Benchmark for KCo2In9 (P6/mmm)

Lattice constant a. Calculations give 8.871 Å with PBE, 8.759 Å with r2SCAN and 8.703 Å with PBEsol. Experiment gives 8.791 Å (293 K, diffraction).

Volume. Calculations give 24.11 Å³/atom with optB88-vdW, 22.24 Å³/atom with LDA, 22.82 Å³/atom with PBEsol, 23.39 Å³/atom with r2SCAN, 24.36 Å³/atom with PBE, 23.38 Å³/atom with PET-MAD-S 1.6 (machine-learned potential), 22.97 Å³/atom with r2SCAN+rVV10, 26.16 Å³/atom with vdW-DF and 24.6 Å³/atom with MACE-MPA-0 (machine-learned potential). Measurements give 23.63 Å³/atom (293 K, diffraction).

Lattice constant c. Calculations give 4.29 Å with PBE, 4.183 Å with PBEsol and 4.236 Å with r2SCAN. In the lab it is 4.236 Å (293 K, diffraction).